{"compound": "ScAlO3 perovskite", "system": "point defect Hf(Sc), 1-in-8 replacement", "method": "WC", "remark": "doubtful", "total spin magnetic moment of the cell [μ_B]": 0.001, "maximum atom-resolved spin moment [μ_B]": 0.000}
{"compound": "monoclinic FeCo3", "space_group": "C2/c, no. 15", "method": "MACE-MPA-0 (machine-learned potential)", "remark": "without LO-TO splitting", "maximum zone-center phonon frequency (no LO-TO splitting) [cm⁻¹]": 231}
{"compound": "Ge3Si", "space_group": "P3m1", "system": "(11-20) surface, 4.0 Å film, hydrogen-capped", "method": "optB88-vdW", "remark": "doubtful: it includes the strain energy of another functional's geometry", "γ (relative to bulk and molecular H2) [J/m^2]": 0.374}
{"compound": "GeP", "system": "2D sheet", "method": "LDA", "electron affinity χ [eV]": 4.19}
{"compound": "Ag", "space_group": "Fm-3m", "method": "PBEsol", "electronic DOS in a window of about ±0.4 eV centered on the Fermi energy [states/eV per atom]": 0.292, "unscreened plasma energy averaged over polarisation directions [eV]": 9.188, "orientationally averaged ρλ figure of merit [10⁻¹⁶ Ω m²]": 8.374, "observed": "plasma energy = 9.2 eV (Drude fit with constant interband permittivity)"}
{"compound": "Mg2TiSiO6", "space_group": "R3", "system": "Nb substituting for Ti, 1 in 4", "method": "PBEsol", "total spin magnetic moment of the cell [μ_B]": 0.999, "maximum atom-resolved spin moment [μ_B]": 0.372}
{"compound": "MgGeN2", "space_group": "R3m", "system": "neutral Ge-on-Mg antisite, 28-atom cell, from the pure elements", "method": "PBE", "remark": "doubtful: it includes the strain energy of another functional's geometry", "ΔEf [eV]": 2.23}
{"compound": "monoclinic RuNiGeSi", "space_group": "P21, no. 4", "system": "point defect Au(Ru), x_Au = 12.5%", "method": "r²SCAN+rVV10", "calculated highest occupied to lowest unoccupied eigenvalue gap [eV]": 0.000}
{"compound": "trigonal CrFeS2", "space_group": "P-3m1, no. 164", "method": "PBE", "mean atomic volume [Å³/atom]": 14.8}
{"compound": "B4P2AsBi", "space_group": "Pmm2", "method": "r2SCAN", "remark": "doubtful", "calculated energy band gap [eV]": 0.19}
{"compound": "orthorhombic K2SbNbO6", "space_group": "Amm2, no. 38", "method": "PBE0", "calculated widest DOS gap near the Fermi level EF [eV]": 2.891, "calculated highest occupied to lowest unoccupied eigenvalue gap [eV]": 2.891}
{"compound": "rhombohedral In2GaAlAs4", "space_group": "R3m, no. 160", "system": "point defect Pb(Ga), 1-in-4 replacement", "method": "LDA", "remark": "doubtful: it includes the strain energy of another functional's geometry", "substitutional energy [eV]": 1.22}
{"compound": "Zn2SnSiN4", "space_group": "Pc", "method": "PBE", "mh* (harmonic average over directions) [m_0]": 0.515}
{"compound": "rhombohedral WSiC2", "space_group": "R3m, no. 160", "system": "neutral point defect Si(C) (4-fold site), cell size N_atoms = 28", "method": "r2SCAN", "mean radial displacement of the defect's first coordination shell (positive outward) [Å]": 0.344, "maximum host-atom displacement [Å]": 0.685}
{"compound": "ordered Sn0.5Ge0.5C", "system": "neutral point defect Va(Ge) in a sheet, 32-atom supercell, elemental reference states", "method": "PBE+D3(BJ)", "remark": "doubtful: it includes the strain energy of another functional's geometry", "ΔEf [eV]": 7.04}
{"compound": "BTaO4", "space_group": "I41/amd", "method": "PET-OMAD-S (machine-learned potential)", "mean atomic volume [Å³/atom]": 8.8, "observed": "volume = 8.82 Å³/atom (diffraction)"}